How well do first-principles methods describe C4H4O3N2 (P212121)?

Volume. Calculations give 9.33 Å³/atom with r2SCAN+rVV10. Experiment gives 9.99 Å³/atom (168 K, diffraction).